Relaxed structures from a DFT study of Pb on Nb's site in LiNbO3 (R3c)

They can include metastable forms and reference structures, such as a clean host or a free molecule. Learned potentials proposed many of the starting structures, and made any amorphous part.

A periodic cell (Li38Nb37O114Pb, charge -1), relaxed in r2SCAN with forces of up to 0.13 eV/Å left:
190
Lattice="7.7065 10.3818 4.6279 12.8441 -1.4831 -4.6279 -5.1376 11.8649 -4.6279" pbc="T T T"
Li 7.708 10.381 -9.244
O 8.457 8.921 -7.725
O 6.068 10.462 -7.724
O 8.597 11.762 -7.723
Li 5.147 8.866 -6.91
Li 10.301 8.907 -6.903
Li 7.684 13.357 -6.906
Nb 10.273 5.941 -6.23
Nb 2.581 10.381 -6.23
Pb 7.709 10.381 -6.242
Nb 10.271 14.823 -6.23
O 12.163 3.024 -5.361
O 9.281 4.568 -5.36
O 6.801 5.744 -5.358
O 11.951 5.752 -5.36
O 1.576 9.022 -5.361
O -0.892 10.203 -5.359
O 1.886 11.927 -5.36
O 12.177 11.916 -5.359
O 4.144 13.486 -5.36
O 11.956 14.651 -5.358
O 9.596 16.372 -5.361
O 11.852 17.919 -5.361
O 4.409 7.444 -5.35
O 9.587 7.464 -5.346
O 6.616 8.852 -5.339
O 11.901 8.993 -5.349
O 4.24 10.219 -5.339
O 9.577 10.204 -5.335
O 6.929 12.091 -5.338
O 9.298 13.467 -5.343
O 6.812 14.708 -5.348
Li 10.277 2.971 -4.618
Li 2.556 7.416 -4.607
Li 7.69 7.401 -4.61
Li 12.853 7.403 -4.607
Li 0.005 11.863 -4.618
Li 5.134 11.888 -4.613
Li 10.296 11.86 -4.609
Li 7.716 16.327 -4.607
Li 12.842 16.313 -4.618
Nb 10.265 0.01 -3.923
Nb 7.708 4.454 -3.921
Nb 12.856 4.451 -3.925
Nb -0.001 8.889 -3.926
Nb 5.182 8.896 -3.929
Nb 10.258 8.937 -3.929
Nb 2.574 13.345 -3.922
Nb 7.684 13.312 -3.929
Nb 12.841 13.345 -3.921
Nb -2.553 13.353 -3.922
Nb 10.27 17.805 -3.925
Nb 15.412 17.781 -3.923
O 10.952 1.549 -3.052
O 11.171 4.277 -3.053
O 11.289 7.543 -3.055
O 3.459 8.698 -3.056
O 0.691 10.434 -3.052
O -1.563 11.988 -3.051
O 8.375 14.901 -3.056
O 11.262 16.432 -3.052
O 13.734 17.606 -3.053
O 8.585 -0.17 -3.05
O 5.83 1.543 -3.043
O 3.563 3.083 -3.047
O 8.697 3.091 -3.048
O 13.841 3.086 -3.042
O 6.029 4.273 -3.045
O 3.256 5.977 -3.039
O 8.392 5.994 -3.043
O 13.539 5.987 -3.047
O 0.987 7.528 -3.047
O 6.116 7.519 -3.002
O -1.677 8.716 -3.044
O 8.597 8.728 -3.039
O 13.749 8.727 -3.04
O 5.834 10.437 -3.036
O 10.984 10.434 -3
O 16.102 10.441 -3.047
O 3.566 11.984 -3.042
O 8.694 11.977 -3.038
O 13.837 11.982 -3.044
O 0.899 13.169 -3.048
O 6.024 13.19 -3.002
O 11.166 13.167 -3.043
O 16.301 13.173 -3.044
O -1.867 14.896 -3.049
O 3.258 14.888 -3.044
O 13.527 14.883 -3.048
O 0.993 16.428 -3.043
O 6.12 16.44 -3.039
O 16.406 16.417 -3.049
O 3.459 17.619 -3.048
O 8.598 17.627 -3.048
O 10.96 19.34 -3.042
Li 7.711 1.49 -2.298
Li 0.003 5.931 -2.301
Li 5.136 5.925 -2.29
Li 10.283 5.948 -2.315
Li 15.416 5.933 -2.301
Li 2.582 10.368 -2.315
Li 7.709 10.381 -2.287
Li 12.855 10.382 -2.289
Li 0.007 14.825 -2.299
Li 5.135 14.837 -2.289
Li 10.26 14.828 -2.315
Li 15.408 14.829 -2.298
Li 7.707 19.28 -2.302
Nb 0.008 2.966 -1.603
Nb 5.142 2.97 -1.61
Nb 10.288 2.981 -1.604
Nb 2.584 7.431 -1.622
Nb 7.703 7.413 -1.602
Nb 12.825 7.42 -1.622
Nb 17.98 7.421 -1.604
Nb 0.008 11.848 -1.604
Nb 5.139 11.87 -1.602
Nb 10.281 11.862 -1.602
Nb 15.41 11.866 -1.61
Nb 2.572 16.309 -1.61
Nb 7.714 16.294 -1.622
Nb 12.828 16.316 -1.604
Nb 5.136 20.759 -1.603
O 1.892 0.06 -0.737
O 4.152 1.6 -0.74
O 1.692 2.798 -0.744
O 6.815 2.793 -0.727
O 4.456 4.509 -0.732
O 9.583 4.52 -0.74
O 6.723 6.048 -0.718
O 1.578 6.061 -0.737
O 11.849 6.054 -0.731
O 4.249 7.234 -0.723
O 9.386 7.245 -0.73
O 14.514 7.235 -0.736
O 1.889 8.96 -0.732
O 7.025 8.957 -0.724
O 12.164 8.961 -0.724
O 17.284 8.965 -0.746
O 4.151 10.497 -0.732
O 9.283 10.502 -0.724
O 14.42 10.502 -0.731
O 19.555 10.505 -0.737
O 1.693 11.689 -0.738
O 6.815 11.688 -0.722
O 11.953 11.696 -0.716
O 17.09 11.694 -0.739
O 4.447 13.402 -0.718
O 9.586 13.404 -0.732
O 14.727 13.404 -0.729
O 1.581 14.949 -0.729
O 11.847 14.936 -0.739
O 6.71 14.951 -0.725
O 4.247 16.135 -0.73
O 9.385 16.133 -0.73
O 1.88 17.851 -0.741
O 7.031 17.851 -0.738
O 4.147 19.383 -0.746
O 1.676 20.58 -0.737
Li 7.709 4.448 0.015
Li 2.573 4.459 0.009
Li 5.141 8.897 0.013
Li 10.279 8.902 0.014
Li 15.406 8.896 0.009
Li 2.569 13.348 0.015
Li 7.705 13.349 0.014
Li 12.847 13.35 0.016
Li 5.147 17.791 0.009
Nb 5.138 5.932 0.713
Nb 10.275 5.934 0.704
Nb 2.573 10.382 0.704
Nb 7.708 10.382 0.712
Nb 12.846 10.381 0.713
Nb 5.14 14.831 0.712
Nb 10.276 14.828 0.704
O 3.463 5.756 1.585
O 5.824 7.474 1.584
O 10.962 7.478 1.579
O 3.566 9.015 1.578
O 8.698 9.016 1.585
O 13.835 9.018 1.586
O 6.03 10.206 1.584
O 11.168 10.203 1.584
O 8.396 11.922 1.585
O 6.132 13.467 1.585
O 8.595 14.65 1.578
O 5.825 16.369 1.586
Li 7.706 7.413 2.324
Li 5.139 11.868 2.325
Li 10.28 11.864 2.325

A periodic cell (Li38Nb37O114Pb, charge +1), relaxed in r2SCAN with forces of up to 0.16 eV/Å left:
190
Lattice="7.7065 10.3818 4.6279 12.8441 -1.4831 -4.6279 -5.1376 11.8649 -4.6279" pbc="T T T"
O 6.038 10.451 -7.765
O 8.603 11.748 -7.685
O 8.479 8.955 -7.635
Li 10.378 8.827 -7.085
Li 7.693 13.389 -7.039
Li 5.125 8.863 -6.912
Pb 7.616 10.421 -6.263
Nb 10.293 14.883 -6.266
Nb 10.263 5.983 -6.228
Nb 2.594 10.379 -6.223
O 12.169 3.044 -5.386
O 9.28 4.609 -5.359
O 6.811 5.752 -5.354
O 9.593 7.587 -5.38
O 11.71 9.121 -5.365
O -0.895 10.205 -5.354
O 4.255 10.197 -5.35
O 12.19 11.961 -5.399
O 6.812 12.142 -5.438
O 4.135 13.493 -5.363
O 9.255 13.531 -5.411
O 11.942 14.659 -5.353
O 6.796 14.76 -5.352
O 9.602 16.411 -5.379
O 11.871 17.929 -5.359
O 11.93 5.813 -5.345
O 4.408 7.427 -5.345
O 6.634 8.854 -5.328
O 1.583 9.02 -5.349
O 1.897 11.917 -5.346
Li 10.289 2.99 -4.668
Li 10.426 12.188 -4.723
Li 2.56 7.402 -4.61
Li 7.718 7.422 -4.608
Li 12.863 7.44 -4.628
O 9.181 10.773 -4.636
Li 0.005 11.854 -4.633
Li 5.079 11.856 -4.608
Li 12.857 16.325 -4.621
Li 7.732 16.381 -4.618
Nb 7.569 13.446 -4.13
Nb 10.248 0.023 -3.945
Nb 7.678 4.485 -3.948
Nb 12.85 4.473 -3.939
Nb 0.017 8.869 -3.947
Nb 5.18 8.87 -3.915
Nb -2.557 13.377 -3.936
Nb 2.566 13.358 -3.92
Nb 12.891 13.355 -3.933
Nb 10.301 17.793 -3.916
Nb 15.414 17.823 -3.903
Nb 10.317 8.864 -3.838
O 8.688 11.61 -3.519
O 8.575 -0.169 -3.057
O 10.95 1.565 -3.083
O 3.565 3.066 -3.06
O 8.686 3.085 -3.06
O 13.841 3.109 -3.073
O 6.023 4.265 -3.052
O 11.166 4.283 -3.063
O 0.989 7.513 -3.059
O -1.676 8.687 -3.074
O 3.441 8.683 -3.063
O 13.726 8.693 -3.064
O 16.08 10.436 -3.058
O 3.58 12 -3.05
O 11.149 13.111 -3.108
O 0.879 13.16 -3.051
O 16.295 13.171 -3.051
O 8.388 14.833 -3.053
O -1.87 14.906 -3.054
O 6.133 16.422 -3.051
O 11.289 16.411 -3.058
O 8.617 17.6 -3.06
O 5.837 1.523 -3.03
O 3.236 5.941 -3.042
O 8.396 5.978 -3.037
O 13.534 5.998 -3.033
O 6.116 7.497 -2.993
O 11.261 7.503 -3.007
O 8.607 8.675 -3.023
O 0.645 10.422 -3.022
O 5.815 10.421 -3.038
O -1.61 11.998 -3.035
O 13.827 11.972 -3.046
O 6.079 13.163 -3
O 3.251 14.887 -3.034
O 13.541 14.881 -3.044
O 0.988 16.436 -3.021
O 16.4 16.454 -3.033
O 3.467 17.615 -3.028
O 13.743 17.614 -3.041
O 10.971 19.332 -3.032
O 11.073 10.355 -2.929
Li 7.685 1.472 -2.306
Li 0.005 5.927 -2.317
Li 5.12 5.912 -2.292
Li 10.281 5.919 -2.274
Li 15.43 5.948 -2.313
Li 7.677 10.295 -2.285
Li 12.928 10.336 -2.289
Li 2.574 10.363 -2.333
Li 0.004 14.833 -2.309
Li 5.139 14.829 -2.271
Li 10.26 14.779 -2.348
Li 15.428 14.841 -2.311
Li 7.718 19.25 -2.295
Nb 10.185 2.995 -1.68
Nb -0.002 2.975 -1.624
Nb 5.13 2.963 -1.609
Nb 2.588 7.43 -1.627
Nb 7.708 7.395 -1.587
Nb 12.886 7.408 -1.58
Nb 17.998 7.428 -1.609
Nb 10.392 11.825 -1.62
Nb 0.002 11.883 -1.628
Nb 5.141 11.864 -1.599
Nb 15.408 11.87 -1.615
Nb 2.581 16.334 -1.598
Nb 7.722 16.271 -1.631
Nb 12.818 16.305 -1.602
Nb 5.139 20.774 -1.604
O 1.554 6.075 -0.751
O 17.289 8.976 -0.776
O 9.277 10.519 -0.791
O 6.839 11.678 -0.764
O 17.088 11.699 -0.754
O 9.585 13.361 -0.824
O 9.402 16.106 -0.755
O 7.052 17.838 -0.752
O 1.884 0.07 -0.74
O 4.147 1.593 -0.732
O 1.677 2.798 -0.741
O 6.808 2.786 -0.726
O 4.455 4.5 -0.73
O 9.58 4.518 -0.748
O 6.725 6.023 -0.705
O 11.865 6.064 -0.713
O 4.251 7.225 -0.734
O 9.391 7.23 -0.714
O 14.556 7.257 -0.717
O 7.028 8.947 -0.737
O 1.884 8.96 -0.744
O 12.184 8.956 -0.723
O 4.138 10.499 -0.731
O 14.409 10.502 -0.739
O 19.557 10.518 -0.747
O 1.644 11.673 -0.725
O 11.971 11.727 -0.677
O 4.457 13.396 -0.721
O 14.729 13.406 -0.738
O 11.863 14.908 -0.749
O 1.585 14.953 -0.715
O 6.709 14.952 -0.719
O 4.253 16.138 -0.721
O 1.901 17.86 -0.709
O 4.145 19.417 -0.72
O 1.692 20.594 -0.728
Li 7.704 4.439 0.032
Li 2.556 4.48 -0.026
Li 5.147 8.896 0.005
Li 10.284 8.905 0.003
Li 15.434 8.906 0.01
Li 2.585 13.335 0.009
Li 7.718 13.337 -0.032
Li 12.867 13.355 0.047
Li 5.157 17.805 0.006
Nb 5.156 5.935 0.709
Nb 10.287 5.938 0.719
Nb 12.874 10.349 0.739
Nb 2.576 10.365 0.702
Nb 7.727 10.388 0.692
Nb 5.142 14.842 0.722
Nb 10.273 14.805 0.677
O 8.592 14.629 1.539
O 3.457 5.774 1.567
O 5.833 7.472 1.584
O 10.971 7.464 1.598
O 3.572 9.013 1.574
O 8.723 9.022 1.558
O 13.841 8.985 1.599
O 6.048 10.201 1.565
O 11.177 10.2 1.576
O 8.402 11.921 1.571
O 6.125 13.463 1.578
O 5.806 16.375 1.62
Li 7.722 7.426 2.327
Li 5.139 11.859 2.3
Li 10.277 11.858 2.31
Li 7.703 10.417 4.594

A periodic cell (Li38Nb37O114Pb, charge +3), relaxed in r2SCAN with forces of up to 0.10 eV/Å left:
190
Lattice="7.7065 10.3818 4.6279 12.8441 -1.4831 -4.6279 -5.1376 11.8649 -4.6279" pbc="T T T"
O 8.516 8.885 -7.838
O 6.112 10.522 -7.6
O 8.68 11.86 -7.467
Li 10.352 8.908 -6.961
Li 5.081 8.887 -6.896
O 8.211 12.765 -6.395
Nb 10.36 15.038 -6.435
Nb 10.25 5.954 -6.261
Pb 7.748 10.106 -6.319
Nb 2.546 10.373 -6.23
O 9.258 13.287 -5.551
O 6.798 5.731 -5.36
O 11.931 5.75 -5.36
O 9.558 7.469 -5.364
O 1.542 9.026 -5.354
O 11.868 9.004 -5.351
O 4.223 10.196 -5.359
O 9.534 10.215 -5.361
O 1.901 11.939 -5.357
O 12.163 11.919 -5.359
O 11.865 14.618 -5.372
O 11.822 17.911 -5.378
O 12.197 2.947 -5.282
O 9.287 4.562 -5.347
O 4.385 7.437 -5.32
O 6.584 8.764 -5.33
O -0.911 10.22 -5.346
O 4.173 13.454 -5.347
O 6.844 14.58 -5.3
O 9.549 16.337 -5.342
Li 10.291 2.948 -4.635
Li 7.68 7.345 -4.586
Li 2.54 7.433 -4.594
Li 12.841 7.437 -4.612
Li 0.072 11.816 -4.63
Li 10.31 11.801 -4.591
Li 12.803 16.297 -4.613
Li 7.686 16.371 -4.624
Li 4.867 11.815 -4.49
Nb -2.308 13.39 -4.089
Nb 7.769 4.442 -3.954
Nb 15.377 17.715 -3.974
Nb 10.221 -0.002 -3.935
Nb 12.84 4.543 -3.95
Nb -0.004 8.92 -3.9
Nb 5.132 8.887 -3.902
Nb 10.274 8.899 -3.921
Nb 12.82 13.343 -3.917
Nb 2.538 13.368 -3.92
Nb 10.257 17.806 -3.909
Nb 7.715 13.506 -3.814
Li 12.789 1.654 -3.523
O 8.646 11.983 -3.179
O 10.933 1.541 -3.071
O 5.822 1.56 -3.062
O 13.898 3.146 -3.123
O 6.03 4.3 -3.058
O 8.38 5.992 -3.051
O 11.273 7.525 -3.051
O 5.821 10.495 -3.126
O -1.556 12 -3.055
O 6.041 13.188 -3.068
O 11.113 13.164 -3.087
O -1.858 14.917 -3.085
O 13.491 14.892 -3.062
O 16.397 16.391 -3.061
O 11.267 16.451 -3.051
O 3.46 17.605 -3.057
O 8.576 -0.174 -3.041
O 3.557 3.098 -3.037
O 8.707 3.093 -3.015
O 11.208 4.253 -3.018
O 3.237 5.987 -3.035
O 13.545 6.032 -3.041
O 6.089 7.538 -2.971
O 0.976 7.555 -3.043
O -1.689 8.718 -3.028
O 3.424 8.726 -3.046
O 8.576 8.719 -3.048
O 13.73 8.744 -3.026
O 10.953 10.432 -3.039
O 0.687 10.47 -3.049
O 16.089 10.452 -3.045
O 3.551 12.008 -3.043
O 13.818 11.997 -3.029
O 0.884 13.192 -3.042
O 16.3 13.169 -3.046
O 3.254 14.905 -3.047
O 8.49 14.925 -2.977
O 0.972 16.431 -3.046
O 6.163 16.428 -3.047
O 8.588 17.629 -3.024
O 13.737 17.623 -3.04
O 10.943 19.348 -3.044
Li 7.71 1.475 -2.296
Li 0.02 5.948 -2.317
Li 10.283 5.918 -2.29
Li 5.112 5.975 -2.336
Li 15.404 6.062 -2.314
Li 2.563 10.402 -2.324
Li 7.693 10.414 -2.34
Li 12.828 10.393 -2.292
Li 0.003 14.826 -2.262
Li 10.342 14.848 -2.26
Li 15.374 14.813 -2.319
Li 5.129 14.855 -2.31
Li 7.685 19.309 -2.302
Nb -0.011 2.95 -1.682
Nb 5.221 3.077 -1.708
Nb 10.303 2.942 -1.601
Nb 12.819 7.444 -1.594
Nb 17.962 7.402 -1.618
Nb 2.573 7.454 -1.609
Nb 7.733 7.457 -1.627
Nb 0.001 11.861 -1.589
Nb 5.121 11.856 -1.59
Nb 10.262 11.872 -1.622
Nb 15.397 11.856 -1.61
Nb 2.575 16.291 -1.618
Nb 12.826 16.328 -1.587
Nb 5.12 20.776 -1.583
Nb 7.686 16.381 -1.55
O 4.225 1.593 -0.761
O 1.548 6.082 -0.767
O 9.249 10.508 -0.776
O 6.812 11.694 -0.755
O 9.568 13.409 -0.751
O 1.857 17.845 -0.755
O 4.137 19.377 -0.784
O 1.658 20.552 -0.756
O 1.864 0.076 -0.657
O 1.643 2.763 -0.697
O 6.832 2.805 -0.747
O 4.446 4.505 -0.735
O 9.642 4.482 -0.724
O 6.738 6.033 -0.734
O 11.841 6.07 -0.727
O 4.243 7.235 -0.734
O 9.375 7.231 -0.719
O 14.506 7.23 -0.73
O 17.315 8.949 -0.706
O 1.873 8.974 -0.715
O 7.007 8.954 -0.724
O 12.141 8.978 -0.716
O 4.149 10.495 -0.736
O 14.401 10.51 -0.728
O 19.602 10.519 -0.666
O 1.689 11.702 -0.731
O 11.912 11.698 -0.729
O 17.089 11.665 -0.731
O 4.457 13.411 -0.742
O 14.736 13.403 -0.724
O 11.829 14.939 -0.746
O 1.547 14.965 -0.733
O 6.716 14.966 -0.732
O 4.238 16.136 -0.724
O 9.367 16.168 -0.7
O 6.98 17.894 -0.702
Li 2.518 4.489 -0.142
Li 7.771 4.444 0.006
Li 5.114 8.91 0.012
Li 10.261 8.917 0.02
Li 15.385 8.892 0.003
Li 2.565 13.363 0.007
Li 7.701 13.354 -0.018
Li 12.835 13.351 -0.045
Li 5.122 17.805 0.01
Nb 5.263 5.955 0.629
Nb 10.289 5.941 0.726
Nb 2.543 10.401 0.709
Nb 7.691 10.379 0.69
Nb 12.828 10.389 0.722
Nb 5.128 14.838 0.71
Nb 10.273 14.846 0.699
O 3.487 5.852 1.578
O 5.838 7.483 1.566
O 10.952 7.483 1.597
O 3.573 9.047 1.573
O 8.702 9.048 1.584
O 13.82 9.03 1.591
O 6.033 10.22 1.595
O 11.156 10.22 1.605
O 8.402 11.925 1.555
O 6.118 13.452 1.583
O 8.592 14.656 1.584
O 5.826 16.359 1.598
Li 10.267 11.884 2.201
Li 7.729 7.424 2.304
Li 5.113 11.862 2.309
Li 7.67 10.308 4.445

A periodic cell (Li38Nb37O114Pb, atomic moments summing to 0.8 μB), relaxed in r2SCAN with forces of up to 0.10 eV/Å left:
190
Lattice="7.7065 10.3818 4.6279 12.8441 -1.4831 -4.6279 -5.1376 11.8649 -4.6279" pbc="T T T"
O 8.493 8.9 -7.769
O 6.07 10.434 -7.736
O 8.588 11.77 -7.716
Li 7.738 13.416 -6.986
Li 5.126 8.864 -6.905
Li 10.323 8.899 -6.919
Pb 7.734 10.329 -6.325
Nb 10.272 5.938 -6.233
Nb 2.566 10.381 -6.231
Nb 10.272 14.826 -6.23
O 12.162 3.019 -5.358
O 9.283 4.567 -5.355
O 6.808 5.736 -5.352
O 11.946 5.752 -5.355
O 9.586 7.468 -5.353
O 1.566 9.021 -5.36
O 11.896 9 -5.351
O -0.894 10.208 -5.357
O 1.879 11.928 -5.355
O 12.17 11.92 -5.356
O 4.126 13.47 -5.363
O 9.261 13.465 -5.364
O 6.814 14.588 -5.371
O 11.951 14.646 -5.357
O 9.586 16.362 -5.35
O 11.848 17.916 -5.361
O 4.423 7.446 -5.343
O 6.626 8.873 -5.343
O 4.223 10.207 -5.343
O 9.555 10.219 -5.336
O 6.833 12.055 -5.308
Li 10.285 2.972 -4.638
Li 2.57 7.432 -4.6
Li 7.699 7.397 -4.612
Li 12.842 7.411 -4.606
Li -0.002 11.862 -4.618
Li 5.022 11.873 -4.565
Li 10.285 11.877 -4.63
Li 7.708 16.331 -4.616
Li 12.83 16.306 -4.621
Nb 10.256 -0.011 -3.933
Nb 7.705 4.452 -3.932
Nb 12.859 4.459 -3.935
Nb 0.002 8.906 -3.914
Nb 5.179 8.9 -3.922
Nb 10.256 8.935 -3.924
Nb 12.842 13.343 -3.918
Nb -2.546 13.352 -3.927
Nb 2.549 13.353 -3.92
Nb 7.718 13.402 -3.865
Nb 10.265 17.809 -3.925
Nb 15.408 17.753 -3.945
O 8.716 3.074 -3.053
O 13.861 3.097 -3.058
O 11.295 7.541 -3.059
O 3.459 8.705 -3.051
O 0.694 10.451 -3.05
O 5.838 10.472 -3.068
O -1.565 11.989 -3.05
O 3.574 12.001 -3.051
O 8.676 11.969 -3.075
O 11.154 13.164 -3.055
O 6.147 16.435 -3.051
O 16.407 16.404 -3.057
O 3.469 17.613 -3.051
O 8.584 -0.172 -3.049
O 5.826 1.541 -3.042
O 10.982 1.494 -3.024
O 3.564 3.085 -3.045
O 11.187 4.248 -3.04
O 6.035 4.268 -3.044
O 3.252 5.976 -3.037
O 8.39 5.981 -3.039
O 13.539 5.991 -3.05
O 0.986 7.538 -3.048
O 6.116 7.524 -2.999
O -1.675 8.72 -3.038
O 8.596 8.717 -3.036
O 13.755 8.73 -3.034
O 10.983 10.433 -3
O 16.104 10.443 -3.047
O 13.837 11.982 -3.04
O 0.887 13.182 -3.042
O 6.05 13.227 -2.98
O 16.306 13.174 -3.04
O -1.871 14.891 -3.043
O 3.255 14.893 -3.048
O 8.429 14.935 -3.036
O 13.524 14.881 -3.045
O 0.991 16.425 -3.041
O 11.271 16.443 -3.048
O 8.598 17.641 -3.035
O 13.746 17.607 -3.045
O 10.954 19.344 -3.044
Li 7.694 1.477 -2.306
Li 0.008 5.935 -2.305
Li 5.133 5.927 -2.293
Li 10.294 5.942 -2.323
Li 15.409 5.937 -2.301
Li 2.586 10.379 -2.318
Li 7.706 10.381 -2.285
Li 12.854 10.378 -2.295
Li -0.002 14.83 -2.291
Li 10.296 14.84 -2.292
Li 15.407 14.823 -2.305
Li 5.137 14.856 -2.287
Li 7.707 19.291 -2.297
Nb 0.006 2.963 -1.604
Nb 5.139 2.97 -1.611
Nb 10.245 2.956 -1.625
Nb 2.586 7.434 -1.618
Nb 7.702 7.407 -1.594
Nb 12.823 7.421 -1.621
Nb 17.98 7.409 -1.61
Nb 0.01 11.855 -1.593
Nb 5.143 11.879 -1.595
Nb 10.287 11.863 -1.605
Nb 15.414 11.859 -1.609
Nb 2.575 16.296 -1.613
Nb 7.71 16.337 -1.589
Nb 12.828 16.314 -1.602
Nb 5.135 20.757 -1.603
O 4.151 19.372 -0.764
O 1.892 0.061 -0.741
O 4.15 1.603 -0.734
O 1.688 2.796 -0.741
O 6.816 2.797 -0.731
O 4.456 4.51 -0.731
O 9.607 4.487 -0.724
O 6.728 6.041 -0.712
O 11.85 6.044 -0.74
O 1.572 6.065 -0.744
O 4.248 7.231 -0.724
O 9.39 7.229 -0.73
O 14.513 7.226 -0.739
O 1.889 8.965 -0.732
O 7.027 8.955 -0.727
O 12.162 8.961 -0.727
O 17.283 8.956 -0.749
O 4.16 10.502 -0.737
O 9.279 10.507 -0.735
O 14.414 10.503 -0.732
O 19.555 10.499 -0.745
O 1.698 11.696 -0.735
O 6.819 11.689 -0.725
O 11.944 11.704 -0.713
O 17.093 11.688 -0.729
O 4.45 13.408 -0.717
O 9.583 13.411 -0.743
O 14.732 13.399 -0.728
O 1.581 14.946 -0.725
O 11.846 14.936 -0.741
O 6.721 14.967 -0.724
O 4.251 16.133 -0.735
O 9.385 16.155 -0.717
O 1.879 17.846 -0.746
O 7.011 17.872 -0.727
O 1.677 20.57 -0.75
Li 7.711 4.45 0.023
Li 2.567 4.463 0.001
Li 5.141 8.895 0.011
Li 10.274 8.902 0.006
Li 15.397 8.889 -0.002
Li 2.573 13.348 0.018
Li 12.847 13.349 0.014
Li 7.707 13.353 0.016
Li 5.141 17.793 0.013
Nb 5.135 5.926 0.717
Nb 10.285 5.939 0.711
Nb 2.575 10.381 0.705
Nb 7.71 10.383 0.712
Nb 12.842 10.378 0.716
Nb 5.142 14.834 0.717
Nb 10.271 14.827 0.707
O 3.464 5.758 1.596
O 5.825 7.471 1.579
O 10.973 7.476 1.578
O 3.568 9.014 1.572
O 8.704 9.016 1.577
O 13.828 9.015 1.584
O 6.033 10.205 1.583
O 11.166 10.204 1.581
O 8.398 11.922 1.584
O 6.134 13.467 1.579
O 8.596 14.651 1.579
O 5.831 16.373 1.586
Li 7.711 7.412 2.31
Li 5.144 11.865 2.317
Li 10.278 11.862 2.322
Li 7.708 10.372 4.571
